Computed values

[PET-OMat-S (machine-learned potential)] Cs2AuInI6 [#123]: volume = 43 Å³ per atom
[PET-OMat-S (machine-learned potential)] CuFeSe2 [#166], initialized in the R-3m phase: shear modulus (Hill average) = 22.39 GPa, Young's modulus (Hill average) = 60.77 GPa, elastic constant C11 = 97.60 GPa, elastic constant C12 = 42.87 GPa, elastic constant C13 = 63.29 GPa, elastic constant C33 = 113.9 GPa
[PBE] B2 CoAl [Pm-3m]: volume = 12 Å³ per atom
[PET-OMAD-S (machine-learned potential)] ordered Zr0.5Ti0.5TaIr2Si2 [#6], (001) plane strained biaxially by -1%: energy relative to the unstrained cell = 3.536 meV/atom, mean in-plane stress, positive in tension = -3.824 GPa
[PBEsol] Li2AuP [#194], (0001) plane strained biaxially by -1.2%: volume = 15 Å³ per atom
[LDA] Mn2P2O7 [P21/c], -1.6% biaxial strain in the (001) plane (remark: not the ground state): lattice constant a = 4.432 Å, lattice constant b = 9.952 Å, lattice constant c = 5.405 Å, density = 3.984 g/cm³, mean distance to the nearest neighbour = 1.622 Å, shortest distance from Mn to its first shell of neighbours = 2.038 Å [experiment: unstrained Mn2P2O7 (C2/m): density = 3.7 g/cm³]
[TPSS] ZrTa4W3C8 [#160]: density of states within about 0.4 eV of the Fermi level = 0.387 states/eV per atom
[PBE] Ba2CoWS6 [Fm-3m], at 8 GPa: largest spin moment on one atom = 0.993 μB
[r2SCAN] fluorite TiO2 [Fm-3m]: volume = 9 Å³ per atom [experiment: TiO2 (P42/mnm): volume = 10.40 Å³/atom (diffraction)]
[PBE] Mg4MnO5 [#139]: net moment = 0.5 μB per atom
[PBE+U] AgCoO2 [#166]: lowest optical phonon at the zone centre (negative if imaginary) = 91.19 cm⁻¹
[LDA] PtGe [#216], pressurized to 4 GPa: density of states at the Fermi level = 0.409 states/eV per atom, mean Fermi velocity = 9.734 10⁵ m/s, elastic constant C11 = 137.8 GPa, elastic constant C12 = 145.6 GPa, elastic constant C44 = -9.89 GPa
[PBEsol] LiAuF6 [#148], under biaxial strain of +1.6% in the (0001) plane, other dimensions fixed (remark: without LO-TO splitting): top optical phonon = 613 cm⁻¹
[MACE-MPA-0+D3(BJ) (machine-learned potential)] 1T-SnSe2, (0001) plane strained biaxially by +2%: energy relative to the unstrained cell = 7.052 meV/atom, mean in-plane stress, positive in tension = 2.111 GPa
[PBEsol] Si5Ge3 [P-43m]: volume = 21 Å³ per atom
[PBEsol] ordered Cd0.25Zn0.75S [#156]: volume = 21 Å³ per atom